DFT results

## HgGeBiSb (P-4), (2,2) superlattice
SevenNet-l3i5 (machine-learned potential) results
volume: 34.8 Å³ per atom

## Zr2Ta2FeCo (P42_12), (1,1) superlattice
MACE-MPA-0 (machine-learned potential) results
volume: 16.9 Å³ per atom

## BaSrZr2As4 (P-6m2), 1 + 1 superlattice
TM results
volume: 25.2 Å³ per atom

## Mg3ZnS2Te2 (Pmm2)
PET-MAD-S 1.6 (machine-learned potential) results
volume: 26.7 Å³ per atom

## YZrCo2Al (Imm2)
PET-OMat-S (machine-learned potential) results
volume: 17.2 Å³ per atom

## Fe4InGa (P-3m1), (2,2) superlattice
PBEsol results
volume: 13.0 Å³ per atom

## Ir4CoPtNi2 (P-4m2), 2 + 2 superlattice
HSE06 results
volume: 12.8 Å³ per atom

## Y4C2SeS (R3m), 2 + 2 superlattice
PBEsol results
volume: 19.1 Å³ per atom

## AgInSeTe (R3m)
MACE-MPA-0 (machine-learned potential) results
volume: 32.2 Å³ per atom

## CaIrPtSiGe (Pmm2), (1,1) superlattice
SevenNet-0 (machine-learned potential) results
volume: 18.1 Å³ per atom

## AlInSe2 (Pmmn), (2,2) superlattice
MACE-MPA-0 (machine-learned potential) results
volume: 24.7 Å³ per atom

## WAl5 (P6_322)
HSE06 results
volume: 15.2 Å³ per atom

## Pb2SeS (R-3m), 1 + 1 superlattice
HSE06 results
volume: 27.9 Å³ per atom

## SrCaAu2Bi2 (P3m1), 1 + 1 superlattice
r2SCAN results
volume: 28.1 Å³ per atom

## In2AsP (Cm)
PET-OMat-S (machine-learned potential) results
volume: 28.0 Å³ per atom

## VCoNiSi3 (R3m)
MACE-MPA-0 (machine-learned potential) results
volume: 13.5 Å³ per atom

## Zn2SeS (P4/mmm), (1,1) superlattice
r²SCAN+D3(BJ) results
volume: 17.2 Å³ per atom

## RbKBa2P2 (P-4m2), (2,2) superlattice
HSE06 results
volume: 38.1 Å³ per atom

## 1T-SnSe2
optPBE-vdW results
volume: 27.8 Å³ per atom
expt.: volume = 25.64 Å³/atom (diffraction)

## SnGeSi6 (P2221), 2 + 2 superlattice
r2SCAN results
volume: 22.0 Å³ per atom

## Y2InGaC2O2 (P3m1), (2,2) superlattice
MACE-MPA-0 (machine-learned potential) results
volume: 15.2 Å³ per atom

## BaSrGaNbO6 (R-3m), (2,2) superlattice
HSE06 results
volume: 12.6 Å³ per atom

## NbSeS (P-3m1), (2,2) superlattice
GFN1-xTB (tight binding) results
volume: 16.3 Å³ per atom

## Ti4Mn3Rh (P4/mmm)
OFR2 results
volume: 13.2 Å³ per atom